[rev-vdW-DF2] WRu3Si2 in P4/mmm (remark: doubtful: it includes the strain energy of another functional's geometry): energy of formation = -0.40 eV/atom
[PET-OMat-S (machine-learned potential)] YNb2Ru3 in P4/mmm: energy of formation = -0.27 eV/atom
[DFT-HSE06] anticotunnite Na2S: energy of formation = -1.13 eV/atom; vs experimental value: Na2S (Fm-3m): formation enthalpy = -366.2 kJ/mol (298 K, evaluated thermochemical data)
[SevenNet-0 (machine-learned potential)] Fe2Co3Pd in P4mm (remark: doubtful: it relaxed to a cell whose proportions differ from the given one's by over 8%): energy of formation = 0.07 eV/atom
[PET-OMat-S (machine-learned potential)] Ti4TaNbMo6 in Cm: energy of formation = -0.11 eV/atom
[r²SCAN+D4+SOC] Cu3PSSe3 in Cm: energy of formation = -0.25 eV/atom
[DFT-PBEsol] Ta2Al in I4/mmm: energy of formation = -0.11 eV/atom; vs experimental value: Ta2Al (P42/mnm): formation enthalpy = -34.2 kJ/mol (298 K, Knudsen effusion mass spectrometry)
[DFT-HSE06] In4NAs3 in Cm: energy of formation = -0.12 eV/atom
[DFT-PBEsol] L12 Pt3Sn in Pm-3m: energy of formation = -0.40 eV/atom; vs experimental value: formation enthalpy = -200.8 kJ/mol (298 K, direct calorimetry)
[PET-MAD-S 1.6+D3(BJ) (machine-learned potential)] K2AlH5 in P4/mmm: energy of formation = -0.30 eV/atom
[DFT-PBEsol] ZnHg3S2Te2 in R3m: energy of formation = -0.21 eV/atom
[DFT-PBEsol] TaSb2 in Immm: energy of formation = 0.49 eV/atom
[MS0] VWMo2Si8 in P4/mmm: energy of formation = -0.24 eV/atom
[DFT-r2SCAN] AlGa3GeAs2Se in Cm: energy of formation = -0.44 eV/atom
[SevenNet-l3i5 (machine-learned potential)] B4PAsSb2 in Pmm2: energy of formation = 0.16 eV/atom
[DFT-r2SCAN] La2TaNb3Ru4 in C222: energy of formation = -0.26 eV/atom
[PBEsol+SOC] CdHg2SeTe2 in I-4m2: energy of formation = -0.25 eV/atom
[DFT-PBEsol] Sb4GaP4As in Imm2: energy of formation = 0.25 eV/atom
[DFT-r2SCAN] HfPdGa in P-6m2: energy of formation = -0.70 eV/atom
[DFT-PBEsol] TiRuV2N4 in P3m1: energy of formation = -0.89 eV/atom
[MS-PBEl] CsNaAg2Se2 in P-3m1: energy of formation = -0.64 eV/atom
[MACE-MPA-0 (machine-learned potential)] BaPdNiSi in R3m: energy of formation = -0.54 eV/atom
[PET-OMAD-S (machine-learned potential)] KLi2SeCl in I4mm: energy of formation = -1.47 eV/atom
[vdW-DF-C09] Zr3NiAgCuAl3 in P-6: energy of formation = -0.47 eV/atom